compound & space group & case & functional & remark & calculated bandgap [eV] & experiment \\
\hline
ordered Ga$_{0.25}$Al$_{0.75}$N & R$\bar{3}$m & biaxial ε$_∥$ = -3%, (0001) plane & TPSS & - & 3.46 & Ga0.25Al0.75N (alloy, wurtzite, P63mc): band gap = 5.25 eV (film, 300 K, deep-UV photoluminescence) \\
MgCaO$_2$ & R$\bar{3}$m & biaxial ε$_∥$ = -2.4%, (0001) plane & r2SCANh & - & 5.81 & - \\
Au$_2$CuZn & P4/mmm & - & LDA & - & 0.00 & - \\
LaScO3 & R3c & on the lattice of YScO3 & HSE & - & 6.05 & unstrained LaScO3 (Pnma): band gap = 6.0 eV (onset of optical conductivity) \\
GaBNSb & P3m1 & +1.2% biaxial strain in the (0001) plane & HISS & - & 0.00 & - \\
ordered LaBr$_2$I$_{0.5}$Cl$_{0.5}$ & Amm2 & - & M05 & - & 4.35 & - \\
PbZnS2 & Pmn21 & at 1 GPa & HSEsol & - & 0.83 & - \\
ordered Sn$_{0.75}$Ge$_{0.25}$S$_{0.5}$Se$_{1.5}$ & P3m1 & biaxial ε$_∥$ = -0.8%, (0001) plane & r2SCANh & - & 0.67 & - \\
Pb$_6$CdSe$_7$ & I4/mmm & biaxial ε$_∥$ = -0.5%, (110) plane & ωB97X & doubtful: the k-mesh, or the interpolation on it, may be too coarse & 7.59 & - \\
Ba$_2$TiMnSe$_6$ & P$\bar{3}$m1 & +2.25% biaxial (0001) strain at constant perpendicular cell length & PBEsol+DMFT & not the ground state & 0.00 & - \\
Ti3CuN2 & P63/mmc & - & HSE & - & 0.00 & - \\
ordered Mg$_{0.5}$Cd$_{0.5}$O & R3m & - & MVS & - & 1.42 & - \\